## Pb$_{2}$ZrHfO$_{6}$ (Amm2), at the lattice parameters of Pb$_{2}$ZrTiO$_{6}$
DFT-r2SCAN results
computed E$_{gap}$: 2.66 eV

## AuAlAsI (R3m)
PBEsol+D3(BJ) results
remark: without LO-TO splitting
ω$_{max}$(Γ): 390 cm-1

## Zr$_{3}$GeO$_{8}$ (P-43m)
LAK results
computed E$_{gap}$: 4.47 eV

## Hf$_{2}$ZrTiN$_{4}$ (P2/m)
DFT-PBE results
density of electronic states g(E) within roughly 0.2 eV on either side of the Fermi level: 0.392 states/eV per atom

## NbP (I41md), -2% biaxial strain in the (001) plane
DFT-PBE results
strain energy E$_{s}$: 15.20 meV/atom
⟨σ$_{∥}$⟩ (tension positive): -7.358 GPa

## pyrochlore lanthanum dititanate (Fd-3m), biaxial ε$_{∥}$ = +1%, (110) plane
DFT-PBEsol results
mean atomic volume: 12.9 Å3/atom
experimental value: unstrained La2Ti2O7 (P21): volume = 12.65 Å³/atom (diffraction)

## half-Heusler TiPtSn (F-43m)
DFT-PBEsol results
static dielectric constant: 25.3

## sulphur (S) (P3$_{1}$21)
PBE+D3(BJ) results
computed E$_{gap}$: 1.84 eV
experimental value: S (native sulfur, Fddd): band gap = 2.6 eV (approximate)

## PdSnSb$_{2}$ (R3m), +2.25% [11-20]/[1-100] shear strain
LAK results
density of electronic states g(E) within roughly 0.2 eV on either side of the Fermi level: 0.367 states/eV per atom
average v$_{F}$: 7.482 10⁵ m/s

## BZO (BaZrO$_{3}$) (I4/mcm)
rigid-ion Morse (force field) results
remark: doubtful: the result may have an error that comes from the set-up or the analysis; without LO-TO splitting
ω$_{max}$(Γ): 815 cm-1
experimental value: BaZrO3 (cubic perovskite, Pm-3m): highest zone-centre phonon = 520 cm⁻¹ (ceramic, IR spectroscopy)

## BiFeO3 (P4mm)
WC results
remark: not the ground state
magnetization M: 0.93 Bohr magnetons per atom
experimental value: BiFeO3 (perovskite): saturation moment per atom = 0.01 μB (in a saturating field, 5 K, weak ferromagnetism of canted antiferromagnet, epitaxial film, SQUID magnetometry)

## Hf$_{5}$Al$_{2}$C$_{3}$ (R-3m), biaxial ε$_{∥}$ = +0.5%, (0001) plane
DFT-PBE results
lattice constant a: 3.303 Å
lattice constant c: 50.98 Å
mass density: 10.16 g/cm3
⟨d$_{NN}$⟩: 2.418 Å
minimum first-shell distance around Al: 3.015 Å
largest Al–ligand distance in the first coordination shell: 3.303 Å

## W$_{3}$MoS$_{8}$ (Imm2), biaxial ε$_{∥}$ = -1%, (010) plane
PBE+D3(BJ) results
mean atomic volume: 17.1 Å3/atom

## cubic perovskite barium ruthenate (Pm-3m)
DFT-PBE results
magnetization M: 0.42 Bohr magnetons per atom
experimental value: saturation moment per atom = 0.16 μB (3C cubic perovskite)

## AuIn2 (Fm-3m)
DFT-PBEsol results
bulk elastic modulus: 73 GPa

## B3 beryllium sulphide, -2% strain applied along the [001] axis
PBEsol+D3(BJ)-ATM results
hole effective mass m$_{h}$* harmonically averaged over directions: 0.438 m_0
strain energy E$_{s}$: 2.127 meV/atom
uniaxial tensile stress (negative in compression): -2.417 GPa